r2SCAN, of the electrons alone, at long wavelengths gives NaBiSe2 in R-3m a refractive index of 3.032 and a birefringence of 0.853.

HSE06, of the electrons alone, at long wavelengths gives rhombohedral CsGeCl3 in R3m, rhombohedral a refractive index of 1.777 and a birefringence of 0.044.

r2SCAN, of the electrons alone, at long wavelengths gives layered perovskite Ca3Ti2O7 a refractive index of 2.209 and a birefringence of 0.043. As measured, it has a refractive index of 2.22 (at 589 nm, in the basal plane).

r2SCAN, of the electrons alone, at long wavelengths predicts that NaNbMoO6 in R3 has a refractive index of 2.257 and a birefringence of 0.156.

r2SCAN, of the electrons alone gives LiZnN in F-43m a refractive index of 2.544 and a birefringence of 0.000.

r2SCAN, of the electrons alone, at long wavelengths gives NaLaSe2 in R-3m, rhombohedral a refractive index of 2.302 and a birefringence of 0.265.

r2SCAN, of the electrons alone, at long wavelengths gives Li2MgBr4 in Pc, monoclinic a refractive index of 1.635 and a birefringence of 0.013.

HSE06, of the electrons alone, at long wavelengths gives BN in R3m, rhombohedral a refractive index of 1.778 and a birefringence of 0.511. As measured, BN (cubic (zincblende), F-43m) has a refractive index of 2.117 (at 589 nm, 300 K). As measured, BN (hexagonal layered (hBN), P63/mmc) has a size of the birefringence of 0.9 (single crystal, at 250 nm, optically negative, imaging spectroscopic ellipsometry).